Ga4SnS7 (space group Pc) by r2SCAN -> E_f -0.78 eV per atom
LiMnPd2 (221) (space group Fm-3m) by r2SCAN -> surface energy 1.42 J m⁻²
BaCuSeF (space group P4/nmm) by HSE06 -> calculated E_g^dir 2.61 eV, calculated SOC-corrected band gap 2.53 eV, volumetric mass density 6.00 g/cc, energy above the convex hull of competing phases -22 meV atom⁻¹; vs experiment: band gap = 3.0 eV (P4/nmm, 298 K, bulk, undoped), band gap = 3.0 eV (optical measurement)
LiFeB4 (space group Pbam), ISPIN = 1 by r2SCAN -> K_0 193 GPa
W3Te2Se4 (space group Cm) by HSE06 -> calculated E_g^dir 1.73 eV, calculated SOC-corrected band gap 1.28 eV
NiIrSb (space group P6_3/mmc) by r2SCAN -> net magnetization 0.00 μ_B/atom
Sc10Pt4Cu3Ag3Sn6Sb4 (space group P2), neutral Ag vacancy defect, Ag-rich chemical potentials by r2SCAN -> ΔE_f 0.70 eV
CuAu-I-type platinum manganese (101), sites: 1 by RPA, on RPBE's structures -> adsorption energy ΔE_ads of H at the random-phase approximation (RPA) level -0.42 eV
Ba2Cu2Te (space group R-3m) by r2SCAN -> volumetric mass density 5.50 g/cc, energy above the convex hull of competing phases 123 meV atom⁻¹, atomization energy per atom 3.57 eV per atom, electronic DOS g(E_F) 0.33 per eV per atom
AgNbO4 (space group P-1) by r2SCAN -> E_f -1.63 eV per atom
CsTb7Ni4Cu12Si14As2 (space group P4/mmm) by r2SCAN (remark: 4f moments left out) -> net magnetization 0.00 μ_B/atom
Tc3NiPd2 (space group Pmmn) by r2SCAN -> volumetric mass density 11.38 g/cc, energy above the convex hull of competing phases 28 meV atom⁻¹, atomization energy per atom 5.34 eV per atom, electronic DOS g(E_F) 0.72 per eV per atom
Ti3ReNiCu3 (space group P4mm) by r2SCAN -> average vacancy-set energy 2.05 eV
NaBiCd4O4(BO3)2 (space group Pnma) by r2SCAN (remark: no self-trapped carrier was found) -> stabilization energy due to electron self-trapping 0.00 eV
K2Zn2ZrOS4 (space group C2/m) by r2SCAN -> E_f -1.53 eV per atom
MgHg3Te4 (space group P-43m) by r²SCAN+rVV10 -> mean atomic volume 34.4 A^3/atom
Na3BaMo4O12 (301) (space group Im-3) by r2SCAN -> surface energy 1.22 J m⁻²
lanthanum aluminate (space group Imma) by r2SCAN -> E_f -3.62 eV per atom; vs experiment: LaAlO3 (perovskite, R-3c): formation enthalpy = -1801.6 kJ/mol (298 K)
Na4TiTeSe3 (101) (space group Pnma) by r²SCAN+rVV10 (remark: perhaps lowered by a distortion) -> surface energy 0.34 J m⁻²
Zr7PtB8N2 (space group P-6m2) by r2SCAN -> K_0 232 GPa
Sr3Ca3CuNi4O15 (space group P1) by harmonic phonons (r²SCAN, with PBEsol+U's Born charges) -> lowest Γ-point optical phonon frequency (r2SCAN, negative if imaginary) 91 cm⁻¹, highest optical phonon frequency at the Gamma point calculated with r2SCAN without LO/TO splitting 678 cm⁻¹, lowest phonon frequency at cell-doubling wave vectors from r2SCAN (negative values denote imaginary modes) 67 cm⁻¹, largest imaginary phonon frequency (r2SCAN, given as negative, 0 if none) 0 cm⁻¹, maximum phonon energy ħω_max (r²SCAN) 691 cm⁻¹, r²SCAN mean phonon frequency 347 cm⁻¹
La3Nd2Ge3 (10-11) (space group P6_3/mcm) by r2SCAN -> work function 2.84 eV
Ta2NbN3 (space group P-62m) by r2SCAN -> volumetric mass density 12.73 g/cc, energy above the convex hull of competing phases 18 meV atom⁻¹, atomization energy per atom 7.46 eV per atom, electronic DOS g(E_F) 0.03 per eV per atom
Zn3BeTe4 (space group Pmn2_1), H in an interstitial position by r²SCAN+rVV10, against HSE06's band edges -> donor transition level below the conduction band minimum 1.87 eV, acceptor charge transition level referenced to the VBM 0.75 eV, energy separation between the deepest defect level and the nearest band edge 0.75 eV, formation energy of interstitial H⁺ with the Fermi level at the valence band maximum 1.42 eV